crystal & symmetry & system & functional & volume [Å³/atom] & measured \\
\hline
kesterite copper cadmium germanium sulfide & - & - & r2SCAN meta-GGA & 19.8 & Cu2CdGeS4 (Pmn21): volume 19.85 Å³/atom (diffraction) \\
Sr2SnI6 & C2/m & +3% biaxial strain in the (001) plane & rVV10 & 45.6 & - \\
Cd2Mg3S2Te3 & R3m & +1% biaxial strain in the (0001) plane & HSE06 hybrid DFT & 30.4 & - \\
Ca2AlNbO6 & Fm-3m & - & GGA-PBEsol & 11.2 & - \\
Hf6NiGe2 & P-62m & +1% [0001] uniaxial strain & DFT-LDA & 18.0 & - \\
Y2PdAl6 & P-3m1 & - & r2SCAN meta-GGA & 19.0 & - \\
Rb4Au2HCl & P2/m & - & HSE06 hybrid DFT & 38.8 & - \\
MgLa3O & Pm-3m & - & SG4 & 25.7 & - \\
CdAl2SeTe3 & P1 & +3% [010] uniaxial strain & r2SCAN meta-GGA & 31.7 & - \\
Al3NPAs & Imm2 & - & PET-OMat-S (machine-learned potential) & 17.4 & - \\
NaGaSnO4 & I-4 & - & PET-OMAD-S (machine-learned potential) & 16.0 & - \\
In4Sb3P & Cm & - & GGA-PBEsol & 32.1 & - \\